Nb2VWC3 (space group R3m), neutral Nb vacancy (3-fold site), 28-atom cell / hybrid DFT (HSE06) / near-Fermi-level density of states (DOS, window half-width ≈ 0.4 eV): 0.366 states/eV per atom
Zr3V2Ge3 (space group P63/mcm), neutral interstitial Zr (Zr(i)), 32-atom supercell, elemental reference states / DFT (PBEsol) / ΔE_f: 3.39 eV
Ni7Cu2(11-20) surface (space group P-31m), t_film = 8.5 Å / DFT (r2SCAN) / WF: 4.60 eV
BaPdP (space group P213), neutral P vacancy, 24-atom cell, from the pure elements / MACE-MPA-0 (machine-learned potential) / ΔE_f: 2.43 eV
Hf5Ti2C7 (space group P-1), Zr substitutional on Hf (Zr(Hf)) (site 3 of 3), substituted fraction x = 1/10 / DFT (PBEsol) / near-Fermi-level density of states (DOS, window half-width ≈ 0.4 eV): 0.158 states/eV per atom
Pb2GeBr6 (space group P-31m), neutral Pb-on-Br antisite defect (Pb(Br)), 27-atom supercell, elemental reference states / MS-PBEl (remark: doubtful: it includes the strain energy of another functional's geometry) / ΔE_f: 2.88 eV
ordered Ta0.5Nb0.5Pt2Al5 (space group Cmmm) / DFT (PBEsol) / compression modulus: 149 GPa
MgLa2Ni3Sb4 (space group P-4m2), neutral interstitial Sb (Sb(i)), 30-atom supercell, elemental reference states / DFT (PBEsol) / ΔE_f: 2.65 eV
HfFePd6 (space group P4/mmm), neutral Pd-on-Hf antisite defect (Pd(Hf)), 32-site supercell / DFT (PBEsol) / near-Fermi-level density of states (DOS, window half-width ≈ 0.4 eV): 0.846 states/eV per atom / spin polarisation near the Fermi level: -20.26 % / total magnetic moment per cell: 16.48 μB / highest spin moment of any atom: 3.294 μB
Sn2PtS6 (space group C2/m), two-dimensional (2D) nanosheet, 2-layer stack / optB88-vdW / E_vac − E_VBM: 6.59 eV
RuRhCo(110) surface (space group I4mm), t_film = 9.3 Å / DFT (PBEsol) (remark: doubtful) / near-Fermi-level density of states (DOS, window half-width ≈ 0.2 eV): 1.458 states/eV per atom / spin polarisation near the Fermi level: -16.21 % / highest spin moment of any atom: 1.451 μB
MoAl (space group Fd-3m), (110) surface, 6.5 Å film / DFT (LDA) / near-Fermi-level density of states (DOS, window half-width ≈ 0.2 eV): 0.762 states/eV per atom
Sr2Ru3O8 (space group C2/m), neutral Sr monovacancy (V(Sr)), 26-site supercell / r²SCAN+rVV10 (remark: doubtful: the run may have ended in a false, metastable or unconverged electronic or spin state) / near-Fermi-level density of states (DOS, window half-width ≈ 0.4 eV): 0.389 states/eV per atom / spin polarisation near the Fermi level: -43.71 % / total magnetic moment per cell: 11.99 μB
ordered In0.25Ga0.75P0.25Sb0.75 (space group R3m), Ge substitutional on Ga (Ge(Ga)), substituted fraction x = 1/12 / hybrid DFT (HSE06) (remark: doubtful: it includes the strain energy of another functional's geometry) / ΔE_sub: 1.37 eV
TiTaPt2Al4 (space group Pmm2), neutral Ti monovacancy (V(Ti)), 32-site supercell / vdW-DF2 / near-Fermi-level density of states (DOS, window half-width ≈ 0.4 eV): 0.617 states/eV per atom
Fe5Co7 (space group P3m1) / PBEsol+DMFT (remark: doubtful: the result may owe much to the strain of another method's geometry) / highest long-lived on-site d-electron moment in the paramagnetic (PM) phase: 1.224 μB
Ta2CoSi2 (space group C2/m), Mn substitutional on Co (Mn(Co)), substituted fraction x = 1/6 / DFT (r2SCAN) / near-Fermi-level density of states (DOS, window half-width ≈ 0.4 eV): 0.491 states/eV per atom
scheelite-type LuVO4 (space group I41/a), Ag substituting for Lu, 1 in 8 / HISS / calculated max. energy gap near E_F: 2.420 eV / calculated energy gap between occupied and unoccupied states: 2.285 eV [measured: undoped LuVO4 (I41/amd): band gap = 3.79 eV (normal-incidence reflectance maximum)]
PtPd2Au (space group C2/m), Li substituting for Au, 1 in 9 / DFT (r2SCAN) / near-Fermi-level density of states (DOS, window half-width ≈ 0.4 eV): 1.173 states/eV per atom
La3Ir7Cu2 (space group C2/m) / hybrid DFT (HSE06) / near-Fermi-level density of states (DOS, window half-width ≈ 0.4 eV): 0.502 states/eV per atom
YbNi2Ge2(100) surface (space group I4/mmm), t_film = 6.0 Å / DFT (r2SCAN) / mean distance to the closest neighbouring atom: 2.421 Å / vertical distance between the film's topmost and bottommost nuclei: 4.267 Å / separation of the closest pair of atoms: 2.234 Å
ordered In0.6Ga0.4Sb(100) surface (space group I-4m2), t_film = 6.7 Å / optPBE-vdW / electron affinity: 4.60 eV
MnRhCoZn (space group F-43m), neutral Co-on-Zn antisite defect (Co(Zn)), 32-site supercell / DFT (r2SCAN) / average outward relaxation of the first-neighbor shell around the defect: -0.061 Å / largest displacement magnitude among host-lattice atoms: 0.085 Å
K2CdTiO4 (space group I-4) / DFT (r2SCAN) / lattice constant a: 5.920 Å
Zr2AlFe7Au2 (space group Pm), two solute atoms far from each other / SevenNet-l3i5 (machine-learned potential) / binding energy E_b of the defect pair (negative for attraction): -0.152 eV
Mg2AuGaSe4 (space group I-42m) / SG4 / electron effective mass m*: 0.10 m_e
WMn4Al (space group F-43m) / HSEsol / near-Fermi-level density of states (DOS, window half-width ≈ 0.4 eV): 0.443 states/eV per atom / spin polarisation near the Fermi level: -8.26 % / highest spin moment of any atom: 1.920 μB
Co2Ni3 (space group I4/mmm), (110) surface, 3.4 Å film / DFT (PBEsol) / WF: 4.96 eV
La2AlSi (space group Amm2), neutral interstitial Al (Al(i)), 48-site supercell / DFT (r2SCAN) / near-Fermi-level density of states (DOS, window half-width ≈ 0.4 eV): 0.745 states/eV per atom
Sr3TaTi2O9 (space group P-3m1), neutral O monovacancy (V(O)) (next to 2 Ti), 30-site supercell / HISS+SOC / near-Fermi-level density of states (DOS, window half-width ≈ 0.4 eV): 0.190 states/eV per atom
Hf3Ta3NbC7 (space group I4mm) / PET-MAD-S 1.6 (machine-learned potential) / compression modulus: 243 GPa
ordered Cd0.25Zn0.75S (space group R3m) / DFT (r2SCAN) / formation enthalpy: -0.93 eV per atom